Calculated properties

1. SrTiO3 (space group Pm-3m), on the lattice of SrMnO3: RPBE computed Eg^dir 2.270 eV; vs experiment: unstrained SrTiO3 (cubic perovskite, Pm-3m): smallest direct gap 3.77 eV (single crystal, 300 K, spectroscopic ellipsometry)
2. BiSb3Se6, sheet: DFT-LDA ionization potential 5.65 eV
3. TaTi2SnSe8 (space group P2/m, #10), at 4 GPa: r2SCAN+D3(BJ) mean atomic volume 21.5 Å³ per atom
4. In2SeS, sheet, -1% biaxial strain in its plane: GGA-PBE ΔE vs. the undeformed cell 2.058 meV atom⁻¹, average in-plane stress (tensile positive) -0.727 N/m
5. GaInN2 (space group R-3m, #166), -1.2% biaxial strain in the (0001) plane: GGA-PBEsol unit-cell edge length a 3.100 Å, unit cell dimension c 15.54 Å, theoretical density 8.185 g cm⁻³, average nearest-neighbour interatomic distance 2.175 Å, shortest In–X distance (X in the first shell) 2.286 Å, longest In bond length in the first coordination shell 2.286 Å
6. NaGeVO5 (space group C2/c, #15): PBE+U magnetic moment 0.00 μB/atom
7. Mg2Zn3Se2Te3 (space group R3m, #160): PET-OMAD-S (machine-learned potential) (remark: without LO-TO splitting) highest Γ-point phonon frequency 312 1/cm
8. CsCl-type BeNi, -0.8% biaxial strain in the (001) plane: GGA-PBE mean atomic volume 8.9 Å³ per atom